{"formula": "Sc₄CAs₂", "sg": "I4/mmm, #139", "xc": "DFT (r2SCAN)", "ΔHf [eV atom⁻¹]": -1.14}
{"formula": "ordered RbCuS₀.₅Te₀.₅", "sg": "Amm2, #38", "case": "+3% uniaxial strain along [010]", "xc": "DFT (r2SCAN)", "ΔE vs. the undeformed cell [meV per atom]": 1.619, "uniaxial stress (+ tensile, − compressive) [GPa]": 0.552}
{"formula": "PuRu2", "sg": "Fd-3m", "xc": "PET-OMat-S (machine-learned potential)", "remark": "without LO-TO splitting", "highest optical phonon frequency at Γ [1/cm]": 258}
{"formula": "Pd₈Zn₂Sb", "sg": "C2/m, #12", "xc": "BEEF-vdW", "remark": "doubtful: it includes the strain energy of another functional's geometry", "ΔHf [eV atom⁻¹]": -0.37}
{"formula": "CsMnO₂", "sg": "Fd3̄m, #227", "xc": "PBEsol+DMFT", "computed VBM–CBM gap [eV]": 0.00}
{"formula": "In₂GaPBi₂", "sg": "I4̄m2, #119", "case": "on the lattice of In2GaPSb2", "xc": "DFT-LDA", "elastic stiffness c44 [GPa]": 29.86, "νH": 0.343, "aggregate compressional wave velocity VP [km s⁻¹]": 3.632, "speed of sound (shear waves, polycrystal) [km s⁻¹]": 1.777, "Debye temperature from elastic constants [K]": 194.2}
{"formula": "powellite (calcium molybdate)", "case": "+6.75% shear strain between [110] and [001]", "xc": "vdW-DF2", "computed lowest direct bandgap [eV]": 3.156, "measured": "unstrained CaMoO4 (tetragonal scheelite, I41/a): band gap 4.5 eV (single crystal, optical absorption)"}
{"formula": "beta-germanium nitride", "sg": "P6₃/m, #176", "case": "+2% biaxial strain in the (11-20) plane", "xc": "DFT (PBEsol)", "effective mass of electrons [m0]": 0.24}